Crystal, Symmetry, Functional, Remark, Total magnetic moment per atom [μB/atom], experiment
tetragonal Ru₄ScSn₃, I4/mmm, DFT (r2SCAN), -, 0.00, -
Ag2GaAlTe4, I-4, r²SCAN+rVV10, -, 0.00, -
double perovskite Ba₂GdO₆Ru, -, DFT (r2SCAN), -, 0.00, -
monoclinic CLaZn, C2/m, DFT (r2SCAN), -, 0.00, -
tetragonal GeHf₂O₈Zr, I4̄2m, DFT (r2SCAN), -, 0.00, -
hexagonal Pt₅Sr, P6/mmm, r²SCAN+rVV10, -, 0.00, -
tetragonal Pd₄PrSb₂, P4₂/mnm, DFT (r2SCAN), 4f moments left out, 0.00, -
monoclinic BiO₉Ta₃, P2₁/m, r²SCAN+rVV10, -, 0.00, -
HoFe2Ge2, I4/mmm, DFT (r2SCAN), 4f moments left out, 1.05, "saturation moment per atom = 1.94 μB (along c, 2 K, SQUID magnetisation at 55 kOe)"
Zr3Cu4Ge4, Immm, DFT (r2SCAN), -, 0.00, -
KZrF5, P-1, PBE0, -, 0.00, -
CdZnGe2As4, I-4, HSE06+D3, -, 0.00, -
AlB2-type B₂Nb, -, DFT (r2SCAN), -, 0.00, -
LaAgF4, P-6, HSEsol, -, 0.00, -
pyrochlore Hf₂La₂O₇, -, hybrid DFT (HSE06), -, 0.00, -
ZrSnSe4, P2/m, hybrid DFT (HSE06), -, 0.00, -
rhombohedral CuNi₂Si₄, R3̄m, DFT (r2SCAN), -, 0.00, -
orthorhombic Al₂Ga₂O₉Sb₂, Pbam, r²SCAN+U, -, 0.00, -
tetragonal CoLaNSi, P4/nmm, DFT (r2SCAN), -, 0.04, -
tetragonal CdLi₂MgP₂, P4̄m2, DFT (r2SCAN), -, 0.00, -
Cu5Ge, R32, DFT-PBEsol, -, 0.00, -
monoclinic CsN₂P, C2/c, rev-vdW-DF2, -, 0.00, -
tetragonal AgCuSiTe₄Zn, I4̄, DFT (r2SCAN), -, 0.00, -
orthorhombic BiGeLa, Cmcm, r²SCAN+rVV10, -, 0.00, -
tetragonal Fe₅Ni₂, I4/mmm, DFT (r2SCAN), the magnetic order is undecided, 2.16, -
Cr5B2P, I4/mcm, DFT (r2SCAN), the magnetic order is undecided, 0.51, -
Hf2Te, C2/m, r²SCAN+rVV10, -, 0.00, -
Lu2MnSe4, Fd-3m, DFT (r2SCAN), -, 0.00, -
monoclinic Ga₂S₂Te, Cc, r²SCAN+rVV10, -, 0.00, -
monoclinic FeOsSi₂, P2₁, DFT (r2SCAN), -, 0.50, -
triclinic Bi₄Hg₃Sb₂, P1̄, r²SCAN+rVV10, -, 0.00, -
CaZnGa, Imm2, DFT (r2SCAN), -, 0.00, -